Calculated properties

DFT (r2SCAN) predicts that monoclinic PtSn6Sb (C2/m, No. 12) has a V/N of 29.7 Å^3/atom.

DFT (r2SCAN) predicts that tetragonal HfPd5Cu2 (I4/mmm, No. 139) has a V/N of 14.5 Å^3/atom.

DFT (r2SCAN) predicts that orthorhombic CaLuCuSe2S (Cmcm, No. 63) has a V/N of 21.4 Å^3/atom.

DFT (r2SCAN) gives orthorhombic KSbF4 (Pmmn, No. 59) a V/N of 17.6 Å^3/atom. In experiments on it, the volume is 17.86 Å³/atom (diffraction).

DFT (r2SCAN) predicts that tetragonal RbFeIrAs2 (I-4m2, No. 119) has a V/N of 22.5 Å^3/atom.

DFT (r2SCAN) gives orthorhombic Y2Mg3Ga4 (Cmce, No. 64) a V/N of 20.9 Å^3/atom.

DFT (r2SCAN) gives tetragonal Sr2Au7In (P-4m2, No. 115) a V/N of 23.1 Å^3/atom.

DFT (r2SCAN) predicts that LaNi2Zn3 (P6/mmm) has a V/N of 16.1 Å^3/atom.

DFT (r2SCAN) predicts that ScRhIn (Pnma) has a V/N of 19.2 Å^3/atom.

DFT (r2SCAN) predicts that tetragonal Ca2Pd6B (P4/mmm, No. 123) has a V/N of 16.1 Å^3/atom.

DFT (r2SCAN) gives orthorhombic Ti2Ni3Si4 (Cmce, No. 64) a V/N of 12.4 Å^3/atom.

DFT (r2SCAN) gives orthorhombic Cs (cesium) (Cmcm, No. 63) a V/N of 124.5 Å^3/atom. Measurements on Cs (Im-3m) find a volume of 111.66 Å³/atom (78 K, diffraction).